Calculated properties

compound & space group & system & method & remark & result & experimental value \\
\hline
VNa$_3$F$_8$ & Cmcm & - & PBE+U & - & largest spin moment on one atom 0.000 μB & - \\
LuScFe2O6 & P1 & - & PBE+U & - & largest spin moment on one atom 4.260 μB & LuScFe2O6 (alloy, P63cm): ordered moment 3.5 μB (for Fe, 5 K, neutron powder diffraction) \\
BaMnCu9P4 & C2/m & - & PBE & - & largest spin moment on one atom 3.170 μB & - \\
Ni2H & R-3m & spins ferromagnetic & r²SCAN & - & largest spin moment on one atom 0.422 μB & - \\
Fe$_2$La$_2$SrO$_7$ & I4mm & - & PBE+U & - & largest spin moment on one atom 4.190 μB & - \\
CoLiF$_4$ & P2$_1$/c & -2% uniaxial strain along [100] & r²SCAN & not the ground state & largest spin moment on one atom 3.052 μB; energy relative to the unstrained cell 0.803 meV/atom; uniaxial stress, positive in tension -1.253 GPa & CoLiF4 (P21/c): ordered moment 3.62 μB (for Co, at 2 K, by neutron diffraction, on a powder) \\
Ge$_2$V$_2$Te$_5$ & P$\bar{3}$m1 & P-3m1 order with 29% unlike pairs & r2SCAN+rVV10 & - & largest spin moment on one atom 2.250 μB & - \\
Bi$_3$PbCo$_2$ & Pnnm & - & PBE & - & largest spin moment on one atom 0.010 μB & - \\